| Formula | Space group | System | Method | Remark | Result | experiment |
|---|---|---|---|---|---|---|
| InSeCl | P3m1 | - | r2SCAN+rVV10 | - | volume 30.1 Å³/atom | - |
| Na2Te3 | Immm | - | r2SCAN+rVV10 with independent particles and HSE06's gap, where absorption reaches 1 per μm | by direct transitions alone, 1.06 eV above the indirect gap | photon energy at which absorption reaches 1 per μm 1.54 eV | - |
| beta-SnSe | Cmcm | - | vdW-DF-cx | - | volume 25.9 Å³/atom | SnSe (Fm-3m): volume = 27.27 Å³/atom (diffraction) |
| BaSnGe3O9 | P-6c2, hexagonal | - | r2SCAN+rVV10 | - | formation energy -2.13 eV/atom | - |
| Y2CuO2 | I4/mmm | wavelength: 555, thickness: 200 | PBEsol | - | redness a* -14; yellowness b* 2; chroma C* 15; share of sunlight that a flat surface absorbs 58 %; transmittance of daylight through a film 200 nm thick 1 %; width of the hyperbolic range of photon energy 1.21 eV | - |
| KNbMoO6 | R3m | start: r²SCAN | GW (G₀W₀@r2SCAN) | - | theoretical band gap 3.52 eV | - |
| BaPtO2 | Cmcm, orthorhombic | - | HSE06 | - | theoretical band gap 3.56 eV | - |
| Hf2Ge | I4/mcm | - | PBEsol | - | resistivity at 300 K 22.0 μΩ cm | resistivity = 40 μΩ cm (polycrystal, 293 K, four-probe) |